Formula & Space group & Case & Method & Remark & Result & expt. \\
\hline
AsMg4P2Rb & P4/mmm, no. 123 & neutral Rb monovacancy, 32-atom cell & hybrid DFT (HSE06) & - & calculated widest gap near the Fermi level 1.848 eV; calculated gap between filled and empty levels 0.000 eV & - \\
orthorhombic SrSnO3 & Pnma & - & sX-LDA & - & calculated widest gap near the Fermi level 3.378 eV; calculated gap between filled and empty levels 3.378 eV & band gap = 3.9 eV (powder, 295 K, UV-Vis-NIR reflectance) \\
AgInGa4Te8 & C2 & - & hybrid DFT (HSE06) & - & calculated widest gap near the Fermi level 0.931 eV; calculated gap between filled and empty levels 0.931 eV & - \\
HfSeTe & - & neutral Se monovacancy (site 2 of 3) in a sheet, 27-atom cell & hybrid DFT (HSE06) & - & calculated widest gap near the Fermi level 0.676 eV & - \\
ordered W0.25Mo0.75S1.5Te0.5 & Pm, no. 6 & - & GW (G0W0@r2SCAN) & - & calculated widest gap near the Fermi level 1.238 eV; calculated gap between filled and empty levels 1.238 eV & - \\
hafnium germanate & I4_1/a, no. 88 & Mg incorporated on the Hf sublattice, 1 in 4 & hybrid DFT (HSE06) & - & calculated widest gap near the Fermi level 3.857 eV; calculated gap between filled and empty levels 1.594 eV; net spin moment of the cell 2 μB; largest spin moment on one atom 0.471 μB & - \\
stannic sulfide & R-3m, no. 166 & Te incorporated on the Sn sublattice (site 2 of 2), 1 in 12 & DFT (LDA) & - & calculated widest gap near the Fermi level 0.522 eV; calculated gap between filled and empty levels 0.522 eV & undoped SnS2 (P-3m1): band gap = 2.34 eV (indirect absorption edge at 5-300 K) \\
CuHgF5 & C2/m & - & SCAN0 & doubtful & calculated widest gap near the Fermi level 3.520 eV & - \\
PtS & P42/mmc & - & hybrid DFT (HSE06) & - & calculated widest gap near the Fermi level 1.659 eV; calculated gap between filled and empty levels 1.659 eV & optical gap = 0.8 eV (300 K, direct) \\
iridium diphosphide & P2_1/c, no. 14 & Ni incorporated on the Ir sublattice, 1 in 12 & hybrid DFT (HSE06) & - & calculated widest gap near the Fermi level 0.430 eV; calculated gap between filled and empty levels 0.000 eV & undoped IrP2 (arsenopyrite, P21/c): optical gap = 1.0 eV (powder, 295 K, approximate, diffuse reflectance) \\
Cd2GeSe4 & I-4 & neutral Cd interstitial, 35-atom cell & DFT-PBEsol & - & calculated widest gap near the Fermi level 0.670 eV; calculated gap between filled and empty levels 0.000 eV & - \\
F10HPPb2 & P-1, no. 2 & O incorporated on the F sublattice (site 3 of 5), 5% O & r2SCAN+rVV10 & - & calculated widest gap near the Fermi level 3.742 eV; calculated gap between filled and empty levels 1.624 eV & - \\
gamma-indium(II) selenide & R3m, no. 160 & - & DFT (r2SCAN) & - & calculated widest gap near the Fermi level 0.872 eV; calculated gap between filled and empty levels 0.872 eV & band gap = 1.25 eV (γ, single crystal, 298 K, PL peak energy, exfoliated multilayer flake about 20 nm thick, photoluminescence) \\
Rb2KCoH6 & Fm-3m & Sr substituting for Rb, 1 in 8 & hybrid DFT (HSE06) & - & calculated widest gap near the Fermi level 4.150 eV; calculated gap between filled and empty levels 0.000 eV & - \\
ordered PbS0.5Te0.5 & P-1, no. 2 & - & r2SCAN50 & - & calculated widest gap near the Fermi level 2.781 eV; calculated gap between filled and empty levels 2.781 eV & - \\
wolframite-type scandium orthotantalate & P2/c, no. 13 & Ru incorporated on the Sc sublattice, 1 in 4 & DFT-PBEsol & doubtful & calculated widest gap near the Fermi level 1.355 eV & - \\
Ca2Ga2O5 & Ima2, no. 46 & P incorporated on the O sublattice (6-fold site), 1 in 20 & r2SCAN+D4 & - & calculated widest gap near the Fermi level 1.077 eV; calculated gap between filled and empty levels 1.077 eV & - \\
ordered Cd0.75Zn0.25O & Pmn2_1, no. 31 & Au incorporated on the Zn sublattice, 1 in 4 & hybrid DFT (HSE06) & - & calculated widest gap near the Fermi level 0.780 eV; calculated gap between filled and empty levels 0.780 eV; net spin moment of the cell 1 μB; largest spin moment on one atom 0.352 μB & undoped Cd0.75Zn0.25O (alloy, Fm-3m): optical gap = 2.8 eV \\
delafossite copper indium oxide & - & S incorporated on the O sublattice, 1 in 14 & hybrid DFT (HSE06) & - & calculated widest gap near the Fermi level 1.746 eV; calculated gap between filled and empty levels 1.746 eV & - \\
Ba6Ni5O15 & R32, no. 155 & Co incorporated on the Ni sublattice (site 3 of 3), 1 in 5 & LAK & doubtful: the moment doesn't fit the electron count, so bands are partly filled on this k-mesh & calculated widest gap near the Fermi level 0.697 eV; calculated gap between filled and empty levels 0.000 eV & - \\
lutetium orthoaluminate & Imma, no. 74 & - & r2SCAN0 & - & calculated widest gap near the Fermi level 7.454 eV; calculated gap between filled and empty levels 7.454 eV & - \\
Ca8N4Se & I-4m2, no. 119 & - & DD-r2SCANH & - & calculated widest gap near the Fermi level 1.552 eV; calculated gap between filled and empty levels 1.552 eV & - \\
LaO8P2Ti & C2, no. 5 & Cl incorporated on the O sublattice (site 4 of 4), 1 in 32 & r2SCAN+rVV10 & - & calculated widest gap near the Fermi level 2.913 eV; calculated gap between filled and empty levels 0.052 eV & - \\
ordered Cd0.75Hg0.25Se & Pm, no. 6 & P incorporated on the Se sublattice (site 3 of 4), 6.25% P & B1WC & - & calculated widest gap near the Fermi level 0.469 eV; net spin moment of the cell 1 μB; largest spin moment on one atom 0.089 μB & - \\